Calculated properties

crystal; space group; system; experiment; method; remark; ionization potential (IP) [eV]
Al₃AsSb₂; P6₃mc; (10-10) slab, thickness t = 11.0 Å; -; rSCAN; -; 5.07
PbSnTe2; -; (11-20) film, about 9 Å thick ({110} on the underlying cubic axes), with Se for the outermost Te; -; N12; -; 4.27
Br₆GePb₂; P-31m; 2D form, 1-layer-thick film; -; DFT (LDA); -; 6.91
ruthenium(III) iodide; -; 2D form; -; HSE12; doubtful; 6.30
potassium hexafluoroiridate(V); -; thin film exposing the (11-20) face, ca. 8 Å thick, in the ordered crystal's own setting, outermost F sites occupied by Br; -; DFT-HSE06; doubtful: the cells may be in different spin or electronic states, so their differences needn't come from the stated change; 6.64
GeSi₂; I4₁/amd; (110) slab, slab thickness 12.4 Å, H-passivated; -; DFT-r2SCAN; -; 4.97
MgCuAs; P3m1; (11-20) surface, 8.2 Å film; -; DFT-PBEsol; -; 4.06
ordered In₀.₇₅Ga₀.₂₅Se₀.₇₅S₀.₂₅; -; 2D form; -; DFT-HSE06; -; 6.54
Sb₂SeTe₂; P2/m; 2D form, 1-layer-thick film; -; HSE06+D3; -; 5.36
AtFRa; P4/nmm; (100) slab, thickness t = 9.6 Å; -; DFT-PBEsol; -; 4.83
zirconium disulfide; P2₁/m; (100) slab, thickness t = 19.2 Å; ZrS2 (P-3m1): ionisation energy 6.9 eV (single crystal, (001) face, photoemission threshold); DFT (LDA); -; 6.19
GeO₆Pd₂; C2/m; 2D form, 1-layer-thick film; -; r²SCAN+D3(BJ); -; 8.30
C₂Sc₄SeSn; P-6m2; (11-20) slab, thickness t = 3.4 Å; -; DFT-HSE06; -; 3.65
KNaSe₂Zn; -; thin film exposing the (001) face, around 8 Å in thickness, indices relative to the ordered structure's axes; -; DFT-HSE06; -; 5.23
As₃B₂In₂Sb; Cm; (010) slab, thickness t = 7.4 Å; -; DFT-HSE06; -; 4.91
AlAs₂In₂N; P3m1; (11-20) slab, thickness t = 3.9 Å; -; SG4; -; 5.25
Li2Ba2ZrS5; C2/m; (010) surface, 8.0 Å film; -; HISS+SOC; -; 5.80
Cu₂InLaO₄; P-3m1; (11-20) slab, thickness t = 3.6 Å; -; DFT-PBEsol; -; 4.42
strontium orthogermanate; P2₁/m; (010) slab, thickness t = 14.6 Å; -; AM05; -; 5.39
BiLaO₂Te; I4mm; (100) slab, thickness t = 8.1 Å; -; WC; -; 3.93
Ca₂RaSb₂; P-3m1; (11-20) slab, thickness t = 10.3 Å; -; DFT-PBEsol; -; 3.77
Pb₃SeTe₂; Pmmn; (010) slab, thickness t = 12.7 Å; -; DFT (LDA); -; 4.79
rubidium hexaiodopalladate; I4/m; (101) slab, thickness t = 12.7 Å; -; BLYP; -; 5.28
PtS₆SnZr; Cm; 2D form, 1-layer-thick film; -; MS-B86bl; -; 6.39